DFT results

[r2SCAN+rVV10] Ga2In4P5As (#156) (remark: doubtful: it includes the strain energy of another functional's geometry): formation energy = -0.35 eV per atom
[PBEsol] Sr2AsI (R-3m), -1.5% uniaxial strain along [1-100]: theoretical direct gap E_g,dir = 1.411 eV
[r²SCAN] Mg2Sr3BaAs4 (#8), under uniaxial strain of +0.75% in the [001] direction: lattice parameter a = 16.66 Å, b-axis length = 4.461 Å, c lattice constant = 8.071 Å, density ρ = 4.144 g cm⁻³, mean nearest-neighbour distance = 2.870 Å, shortest bond length from Ba to its first coordination sphere = 3.167 Å
[RPA@r2SCAN] CaO (F-43m): formation energy = -2.95 eV per atom [measured: CaO (lime, Fm-3m): formation enthalpy = -635.09 kJ/mol (298 K, calorimetry)]
[SG4] MgAg2SiTe4 (I-42m): formation energy = -0.18 eV per atom
[PBEsol] Zr2InAl (P4/mmm), -1% biaxial strain in the (100) plane: V/N = 19.8 Å³ per atom
[SevenNet-l3i5+D3(BJ) (machine-learned potential)] Ta2TiBaO8 (#12): wavenumber of the lowest-lying optical phonon at the Brillouin zone centre (negative if imaginary) = 21.08 cm-1
[rMS-RPBEl] RhV (#123): V/N = 13.5 Å³ per atom [measured: volume = 13.58 Å³/atom (diffraction)]
[MACE-MPA-0 (machine-learned potential)] Zr2Ge (#140) (remark: without LO-TO splitting): highest-frequency Γ mode without LO–TO splitting = 204 cm-1
[PBEsol] YScCu2Te4 (P2/m): bulk modulus B = 48 GPa
[optB88-vdW] In2ScYN4 (#166), 15 GPa: theoretical electronic band gap = 1.99 eV
[BLYP] Zr2NiPb (P21/m), on the lattice of Zr2NiGe: DOS near E_F (about ±0.2 eV) = 1.011 states/eV per atom
[PET-MAD-S 1.6 (machine-learned potential)] Mg4BaGe2Si (#123): bulk modulus B = 51 GPa
[PBEsol] Al3In2PAs4 (#119), 2 GPa: V/N = 23.6 Å³ per atom
[PBEsol] ZnCaO2 (#166): V/N = 15.7 Å³ per atom
[PBEsol] Al3CuRu2 (#123): formation energy = -0.57 eV per atom